{"compound": "magnesium methanide (Mg₂C)", "space_group": "Fm-3m", "method": "r²SCAN", "volume per atom [Å3/atom]": 13.3}
{"compound": "CoPt₃Al₂", "space_group": "Cm", "method": "PET-OMat-S (machine-learned potential)", "volume per atom [Å3/atom]": 14.3}
{"compound": "CaAg2Ge2", "space_group": "I4/mmm", "method": "PET-MAD-S 1.6 (machine-learned potential)", "volume per atom [Å3/atom]": 20.4, "experimental value": "volume 20.49 Å³/atom (diffraction)"}
{"compound": "LaSO", "space_group": "Cmce", "method": "SevenNet-l3i5 (machine-learned potential)", "volume per atom [Å3/atom]": 19.7, "experimental value": "volume 19.43 Å³/atom (diffraction)"}